Computed values

According to AM05, Au2CaHf (P4/mmm) has a density of electronic states g(E) within roughly 0.2 eV on either side of the Fermi level of 0.825 states/eV per atom and a ⟨vF⟩ of 3.745 10⁵ m/s.
As measured, Mn3Pt (Pm-3m) has an ordered moment of 3 μB (for Mn, 77 K, neutron powder diffraction). According to LDA, L12 Mn3Pt (Pm-3m) has a density of electronic states g(E) within roughly 0.2 eV on either side of the Fermi level of 1.813 states/eV per atom, a ⟨vF⟩ of 2.068 10⁵ m/s, a spin polarization near EF of 2.34 % and a maximum local spin moment of 3.181 μB.
At the PBEsol level, BaRh3B2 (P6/mmm) (-1% biaxial strain in the (0001) plane) shows a density of electronic states g(E) within roughly 0.2 eV on either side of the Fermi level of 0.337 states/eV per atom, a strain energy of 3.485 meV/atom and an average in-plane stress (tensile positive) of -4.047 GPa.
According to HSE06, C40 vanadium disilicide has a density of electronic states g(E) within roughly 0.2 eV on either side of the Fermi level of 0.376 states/eV per atom.
At the r2SCAN level, Ag2GaInSr (Imm2) shows a density of electronic states g(E) within roughly 0.2 eV on either side of the Fermi level of 0.419 states/eV per atom, a polarization-averaged intraband plasma energy of 5.215 eV and a direction-averaged ρλ of 15.80 10⁻¹⁶ Ω m².
According to r²SCAN+SOC, AgF5Fr (C2/m) has a density of electronic states g(E) within roughly 0.2 eV on either side of the Fermi level of 0.074 states/eV per atom.
At the PBEsol level, GeNbTi (I4/mmm) shows a density of electronic states g(E) within roughly 0.2 eV on either side of the Fermi level of 0.536 states/eV per atom, a VRH shear modulus G of 41.25 GPa, an E_VRH of 113.7 GPa, an elastic tensor component C11 of 186.1 GPa, an elastic tensor component C12 of 180.8 GPa and an elastic tensor component C13 of 85.16 GPa.
According to PBEsol, EuGe2-type barium disilicide has a density of electronic states g(E) within roughly 0.2 eV on either side of the Fermi level of 0.364 states/eV per atom, a ⟨vF⟩ of 5.924 10⁵ m/s, a VRH shear modulus G of 39.87 GPa, an E_VRH of 97.25 GPa, an elastic tensor component C11 of 119.9 GPa and an elastic tensor component C12 of 36.86 GPa.
At the AM05 level, AgInMnZn (P4mm) (-2.25% uniaxial strain along [110], other dimensions held) (remark: doubtful) shows a density of electronic states g(E) within roughly 0.2 eV on either side of the Fermi level of 0.523 states/eV per atom and a spin polarization near EF of -16.07 %.
According to LDA (VWN), hexagonal vanadium diboride (+3% shear strain between [0001] and [1-100]) has a density of electronic states g(E) within roughly 0.2 eV on either side of the Fermi level of 0.410 states/eV per atom and a ⟨vF⟩ of 4.865 10⁵ m/s.
At the r2SCAN level, Au6PdZn (I4/mmm) (on the lattice of CdPdAu6) (remark: doubtful) shows a density of electronic states g(E) within roughly 0.2 eV on either side of the Fermi level of 0.310 states/eV per atom.
At the LDA level, ReIr5 (Cmmm) (+3% biaxial strain in the (001) plane) shows a density of electronic states g(E) within roughly 0.2 eV on either side of the Fermi level of 0.818 states/eV per atom, a strain energy of 47.02 meV/atom and an average in-plane stress (tensile positive) of 17.23 GPa.
At the HISS level, GaPt2SrTi (I-4m2) (-1.5% biaxial strain in the (001) plane, other dimensions held) shows a density of electronic states g(E) within roughly 0.2 eV on either side of the Fermi level of 0.675 states/eV per atom, a strain energy of 6.801 meV/atom and an average in-plane stress (tensile positive) of -3.644 GPa.
At the HSE06 level, vanadium ditelluride (VTe2) (P-3m1) (on the lattice of SnTe2) shows a density of electronic states g(E) within roughly 0.2 eV on either side of the Fermi level of 0.477 states/eV per atom, a spin polarization near EF of -12.32 % and a maximum local spin moment of 2.253 μB.
At the r2SCAN level, TiIr2Zn (P4/mmm) shows a density of electronic states g(E) within roughly 0.2 eV on either side of the Fermi level of 0.129 states/eV per atom, a polarization-averaged intraband plasma energy of 2.802 eV, an in-plane Drude plasma frequency of 2.468 eV, a free-carrier plasma energy in the c direction of 3.372 eV, a direction-averaged ρλ of 40.68 10⁻¹⁶ Ω m² and a product of resistivity and electron mean free path in the ab plane of 50.86 10⁻¹⁶ Ω m².
At the HSE12s level, CrTa2V3 (R-3m) (on the lattice of Zr2V3Cr) shows a density of electronic states g(E) within roughly 0.2 eV on either side of the Fermi level of 0.491 states/eV per atom.